In2GaP3 (space group P3m1, trigonal)
functional: hybrid DFT (HSE06)
calculated E_gap: 1.2 eV

CdZn3S2Se2 (space group P3m1), at 8 GPa
functional: DFT (PBE)
volume change: -10.43 %

L10 TiGa (space group P4/mmm), +2.4% uniaxial strain along [001]
functional: DFT (PBE)
D(E) averaged from about 0.2 eV below to about 0.2 eV above EF: 0.731 states/eV per atom
mean Fermi speed: 4.123 10⁵ m/s
E(ε) − E(0): 3.270 meV/atom
σ_uniaxial (tensile > 0): 3.082 GPa

MoSeTe (space group R3m, rhombohedral), +1.2% (0001) biaxial strain
functional: PET-OMat-S+D3(BJ) (machine-learned potential)
remark: without LO-TO splitting
highest optical phonon frequency at Γ: 315 cm-1

CuZn5O6 (space group P3m1, trigonal)
functional: vdW-DF-C09
volume per atom: 12 A^3/atom

MnCoPt3Pd3 (space group P-4m2, tetragonal), -3.6% strain applied along the [001] axis
functional: DFT (PBE)
D(E) averaged from about 0.2 eV below to about 0.2 eV above EF: 1.169 states/eV per atom
spin polarization around the Fermi energy: -28.09 %
maximum local spin moment: 3.842 Bohr magnetons
E(ε) − E(0): 7.615 meV/atom
σ_uniaxial (tensile > 0): -4.393 GPa

TaW4Ru3 (space group P4/mmm)
functional: DFT (PBEsol)
volume per atom: 15 A^3/atom

TaCrMoC3 (space group P3m1, trigonal), -2% (0001) biaxial strain
functional: DFT (PBEsol)
D(E) averaged from about 0.2 eV below to about 0.2 eV above EF: 0.491 states/eV per atom
spin polarization around the Fermi energy: 4.11 %
maximum local spin moment: 1.550 Bohr magnetons

AuCu3-type ScGa3
functional: DFT (r2SCAN)
remark: doubtful
D(E) averaged from about 0.2 eV below to about 0.2 eV above EF: 0.424 states/eV per atom
mean Fermi speed: 6.304 10⁵ m/s

WC-type molybdenum monocarbide, under 9 GPa
functional: RPBE
frequency of the lowest Γ-point optical mode (negative values denote imaginary frequencies): 545.8 cm-1

ilmenite-type NaNbO3 (space group R-3)
functional: DFT (PBE)
E_f: -2.5 eV per atom
measured: NaNbO3 (orthorhombic perovskite, Pbcm): formation enthalpy -1299 kJ/mol (powder, 298 K, oxide melt solution calorimetry with thermochemical cycle)

cadmium tetraphosphide (space group P21/c, monoclinic), +2.25% strain applied along the [001] axis
functional: DFT (PBEsol)
E(ε) − E(0): 2.966 meV/atom
σ_uniaxial (tensile > 0): 2.144 GPa